DFT results

bcc elemental sodium by r²SCAN => volume 37.7 A^3/atom [experimental value: volume = 37.98 Å³/atom (78 K, diffraction)]
antiperovskite Ti₃AlC by PET-OMat-S (machine-learned potential) => volume 14.6 A^3/atom
GeSi₃ (P3m1, No. 156), uniaxial [0001] strain of -1.5% by Tersoff (force field) => volume 20.5 A^3/atom
beta′-CuZn, under biaxial strain of -2% in the (111) plane by MACE-MPA-0 (machine-learned potential) => volume 12.6 A^3/atom [experimental value: unstrained CuZn (Pm-3m): volume = 12.77 Å³/atom (diffraction)]
BaAlGeH (P3m1) by PET-MAD-S 1.6 (machine-learned potential) => volume 21.5 A^3/atom [experimental value: volume = 21.32 Å³/atom (300 K, diffraction)]
O3-lithium cobalt dioxide, under biaxial strain of +2.4% in the (0001) plane by PET-OMat-S (machine-learned potential) => volume 8.4 A^3/atom [experimental value: unstrained LiCoO2 (R-3m): volume = 8.04 Å³/atom (298 K, diffraction)]
B2 CoAl (Pm-3m) by GGA-PBEsol => volume 11.2 A^3/atom
zinc-blende HgSe (F-43m) by Stillinger-Weber (force field) => volume 28.1 A^3/atom [experimental value: volume = 28.15 Å³/atom (diffraction)]
carborundum (P3m1, No. 156), pressure: 7.5 GPa by GFN1-xTB (tight binding) => volume 10.9 A^3/atom [experimental value: SiC (24-layer polytype, R3m) at ambient pressure: volume = 10.37 Å³/atom (diffraction)]
K₂HI (P4/mmm, No. 123) by PET-OMAD-S (machine-learned potential) => volume 36.8 A^3/atom
strontiofluorite (strontium difluoride), under biaxial strain of -0.75% in the (110) plane by GGA-PBEsol => volume 15.9 A^3/atom [experimental value: unstrained SrF2 (Fm-3m): volume = 15.54 Å³/atom (diffraction)]
zinc telluride, under biaxial strain of +1% in the (001) plane by DFT-LDA => volume 27.3 A^3/atom [experimental value: unstrained ZnTe (F-43m): volume = 28.22 Å³/atom (diffraction)]
ScInN₂ (P3m1, No. 156) by DFT-LDA => volume 14.5 A^3/atom
Nb2AlC MAX phase (P63/mmc) by AM05 => volume 14.4 A^3/atom
InBN₂ (P-4m2, No. 115) by GGA-PBE => volume 10.3 A^3/atom
gallium monophosphide, under biaxial strain of +0.75% in the (001) plane by PBE+rVV10L => volume 20.8 A^3/atom [experimental value: unstrained GaP (F-43m): volume = 20.24 Å³/atom (diffraction)]
B₂AsSb (R3m, No. 160), under biaxial strain of +4.5% in the (11-20) plane by PET-MAD-S 1.6 (machine-learned potential) => volume 17.1 A^3/atom
rhombohedral Sb (R-3m), -0.75% biaxial strain in the (10-10) plane by GGA-PBEsol => volume 29.6 A^3/atom [experimental value: unstrained Sb (R-3m): volume = 30.14 Å³/atom (diffraction)]
NaLi₃H₄ (Pm-3m, No. 221) by MS2 => volume 9.5 A^3/atom
Nb₂CN (P4/mmm, No. 123) by GGA-PBE => volume 11.0 A^3/atom
Li₂CuSb (F-43m, No. 216), uniaxial [111] strain of +2% by GGA-PBEsol => volume 15.5 A^3/atom
rock-salt NaF (Fm-3m), -1% uniaxial strain along [110] by PBE+D3 => volume 12.6 A^3/atom [experimental value: unstrained NaF (Fm-3m): volume = 12.49 Å³/atom (341 K, diffraction)]
antiperovskite MgCNi₃ by GGA-PBE => volume 11.1 A^3/atom
gallium mononitride, pressure: 9 GPa by r²SCAN => volume 11.0 A^3/atom [experimental value: GaN (P63mc) at ambient pressure: volume = 11.52 Å³/atom (diffraction)]
Nb₃Sb (Pm-3n, No. 223) by GGA-PBE => volume 18.8 A^3/atom [experimental value: volume = 18.24 Å³/atom (diffraction)]
YBi₂O₄Cl (P4/mmm, No. 123) by PET-OMat-S (machine-learned potential) => volume 17.2 A^3/atom [experimental value: volume = 16.46 Å³/atom (diffraction)]
α-cristobalite silicon(IV) oxide by GGA-PBEsol => volume 14.9 A^3/atom [experimental value: volume = 14.40 Å³/atom (338 K, diffraction)]
antifluorite dirubidium selenide, under biaxial strain of -2.25% in the (001) plane by PET-OMat-S+D3(BJ) (machine-learned potential) => volume 41.3 A^3/atom [experimental value: unstrained Rb2Se (Fm-3m): volume = 42.97 Å³/atom (diffraction)]
lithium fluoride by MACE-MPA-0 (machine-learned potential) => volume 8.6 A^3/atom [experimental value: volume = 8.17 Å³/atom (diffraction)]
rock-salt lithium chloride by GGA-PBEsol => volume 16.2 A^3/atom [experimental value: volume = 17.00 Å³/atom (diffraction)]
hexagonal PtPb by GGA-PBE => volume 23.2 A^3/atom [experimental value: volume = 21.49 Å³/atom (diffraction)]
anti-NiAs-type niobium(III) nitride, under biaxial strain of -1% in the (0001) plane by r²SCAN => volume 10.5 A^3/atom [experimental value: unstrained NbN (P63/mmc): volume = 10.55 Å³/atom (diffraction)]